Li4BiSe2I3 (P3m1) / HSE06 / theoretical bandgap energy 1.7 eV
rock-salt SrSe / DD-r²SCANH with spin-orbit coupling / theoretical bandgap energy 3.7 eV; vs measured: optical gap 3.73 eV (NaCl type, 300 K, absorption edge)
PbPt2I6 (C2/m) / DD-r²SCANH with spin-orbit coupling / theoretical bandgap energy 2.0 eV
SrIr2Ga2 (I4/mmm) / r2SCAN / theoretical bandgap energy 0.0 eV
LiZnAs (P63mc) / HSE06 / theoretical bandgap energy 1.4 eV; vs measured: LiZnAs (F-43m): band gap 1.51 eV (300 K, optical absorption edge)
EuYO2(OH)2 (P2_1/m) / r²SCAN+rVV10 / theoretical bandgap energy 0.3 eV
CsKFe2S4 (Cmc21) / r2SCAN / theoretical bandgap energy 1.4 eV
NaMnCrO4 (Imma) / r²SCAN+U / theoretical bandgap energy 1.4 eV
LuZrNS2 (P4/nmm) / HSE06 / theoretical bandgap energy 0.0 eV
YHfNbO6 (P-1) / HSE06 / theoretical bandgap energy 5.1 eV
KBiP2S6 (P21) / G0W0 with spin-orbit coupling / theoretical bandgap energy 2.8 eV; vs measured: optical gap 2.3 eV (give or take 0.1, at room temperature, by diffuse reflectance, on a powder)
Nb2CBi2 (R-3m) / r²SCAN+rVV10 / theoretical bandgap energy 0.0 eV